Calculated properties

NiCoRu2Sr4Si4 (space group C2) was studied in MACE-MPA-0 (machine-learned potential), where its volume equals 23.8 Å³/atom.
C2H4N4 (space group Cc) was studied in r2SCAN+D3(BJ), where its volume equals 9.3 Å³/atom. Measurements on it find a volume of 10.35 Å³/atom (296 K, diffraction).